## K4HgAs2 (No. 166)
PBEsol results
single-crystal elastic constant C33: 39.99 GPa
single-crystal elastic constant C44: 5.04 GPa
isotropic Poisson ratio (VRH): 0.287
longitudinal wave velocity of the polycrystalline aggregate: 2.889 km/s
isotropic aggregate VS: 1.579 km/s
Debye characteristic temperature from elastic data: 156.9 K

## MoSSe (No. 156), biaxially strained by +0.5% in the (0001) plane
PBE+D3(BJ) results
atomic volume: 19 A^3/atom

## B6AsSb5 (Cm)
MACE-MPA-0 (machine-learned potential) results
minimum optical phonon frequency ω_min at the Γ point (imaginary modes negative): 87.88 cm⁻¹

## TaGe (No. 216)
LDA results
N(E) within ~0.2 eV of EF: 0.883 states/eV per atom
avg. Fermi velocity vF: 3.624 10⁵ m/s

## ilmenite-type magnesium metagermanate
PBEsol results
D_calc: 4.914 g/cm³
average nearest-neighbor distance: 1.903 Å
a-axis lattice constant: 4.963 Å
lattice parameter c: 13.77 Å
avg. NN distance at the Mg site (6 neighbors): 2.102 Å
observed: density 4.97 g/cm³ (ilmenite), a = 4.932, c = 13.723 Å (ilmenite, 40 K, X-ray powder diffraction)

## cesium auride (CsAu) (No. 221), uniaxially strained by -1.5% along [111]
LDA results
remark: doubtful
static dielectric constant: 10

## Ge2SnN4 (Pm)
PET-OMat-S (machine-learned potential) results
minimum optical phonon frequency ω_min at the Γ point (imaginary modes negative): -68.05 cm⁻¹

## KNi2Se2 (No. 139), biaxially strained by +2.4% in the (001) plane
PET-OMat-S (machine-learned potential) results
strain energy per atom: 2.075 meV/atom
avg. in-plane stress (+ = tension): 0.725 GPa

## CsCl-type nickel monoaluminide, uniaxially strained by -1% along [110]
PBEsol results
N(E) within ~0.2 eV of EF: 0.408 states/eV per atom
avg. Fermi velocity vF: 7.092 10⁵ m/s
strain energy per atom: 0.986 meV/atom
uniaxial stress (tension positive): -2.614 GPa

## RuCuAl (No. 69), uniaxial ε_[001] = +2.4%, ε⊥ = 0
PBEsol results
N(E) within ~0.2 eV of EF: 0.638 states/eV per atom
strain energy per atom: 5.333 meV/atom
uniaxial stress (tension positive): 5.250 GPa

## LiLu4GaS8 (F-43m)
PBEsol results
mh* (harmonic average over directions): 0.460 m₀

## CaMnBi2 (No. 129), [110]–[001] shear strain: +3%
PBE results
remark: not the ground state
N(E) within ~0.2 eV of EF: 0.647 states/eV per atom
degree of spin polarisation around EF: -13.57 %
max. atomic spin moment ms: 3.539 Bohr magnetons
strain energy per atom: 1.155 meV/atom
shear component of the stress tensor: 0.496 GPa
observed: unstrained CaMnBi2 (P4/nmm): ordered moment 3.68 μB (single crystal, for Mn, 50 K, single-crystal neutron diffraction)

## CuPt-ordered Ga2PAs
PBE results
D_calc: 4.579 g/cm³
average nearest-neighbor distance: 2.411 Å
a-axis lattice constant: 3.977 Å
lattice parameter c: 19.49 Å
avg. NN distance at the Ga site (4 neighbors): 2.436 Å

## Y2GeSiO7 (No. 8), uniaxially strained by +2% along [001]
MACE-MPA-0+D3(BJ) (machine-learned potential) results
atomic volume: 14 A^3/atom

## SRO (SrRuO3) (No. 74), biaxially strained by +1.5% in the (001) plane
PBEsol results
net magnetization: 0.4 μB per atom
observed: unstrained SrRuO3 (orthorhombic perovskite, Pnma): saturation moment per atom 0.28 μB

## silver(I) carbonate (Ag2CO3) (No. 12)
r2SCAN results
effective mass of electrons: 0.51 m₀

## TiMoN (No. 160)
PBE results
N(E) within ~0.2 eV of EF: 0.566 states/eV per atom
avg. Fermi velocity vF: 3.661 10⁵ m/s
directionally averaged bare plasma frequency: 4.183 eV
ħω_p,ab: 4.237 eV
bare c-axis plasma frequency ωp,c: 4.072 eV
(ρλ)_avg over directions: 11.49 10⁻¹⁶ Ω m²

## indium oxyfluoride (InOF) (No. 70), (010)-plane biaxial strain: +1.5%, cell clamped out of plane
PBE results
avg. in-plane stress (+ = tension): 4.168 GPa

## CaZn5O6 (P-4m2)
HSE06@PBE results
calculated Eg: 2.7 eV

## HfTiSe4, sheet
HSE06 results
calculated Eg: 0.7 eV

## As2Sb2SeTe5 (No. 6), (001)-plane biaxial strain: +1%, cell clamped out of plane
GW (G₀W₀@PBE) results
remark: doubtful: the k-points may have missed a band edge, or a crossing of bands
calculated Eg: 0.3 eV

## TiZrS4 (No. 164), biaxially strained by -2.4% in the (0001) plane
PBE+D3(BJ) results
atomic volume: 19 A^3/atom

## La2CoNi (No. 160), at 2 GPa
PBE results
N(E) within ~0.2 eV of EF: 1.217 states/eV per atom

## Fe2SeTe (No. 187)
r2SCAN results
net magnetization: 1.2 μB per atom